Benchmark for TeO2 (P41212)

### Density
| source | value | notes |
|---|---|---|
| experiment | 5.99 g/cm³ | tetragonal, 298 K, X-ray density |
| experiment | 5.9 g/cm³ | - |
| experiment | 6 g/cm³ | α (paratellurite), single crystal |
| experiment | 6.018 g/cm³ | tetragonal, 298 K, X-ray density |
| r²SCAN+rVV10 | 5.24 g/cm³ | calculated |
| r²SCAN | 5.05 g/cm³ | calculated |

### Cohesive energy
| source | value | notes |
|---|---|---|
| experiment | 3.57 eV per atom | heats of formation |
| experiment | 241.8 kcal/mol, or 3.495 eV per atom | - |
| r²SCAN | 3.71 eV/atom | calculated |
| r²SCAN+rVV10 | 3.84 eV/atom | calculated |

### Direct gap
| source | value | notes |
|---|---|---|
| experiment | 3.79 eV | smallest direct gap, alpha-TeO2 (paratellurite), powder, diffuse reflectance spectroscopy |
| HSE06 | 4.83 eV | calculated |
| r²SCAN+rVV10 | 3.87 eV | calculated |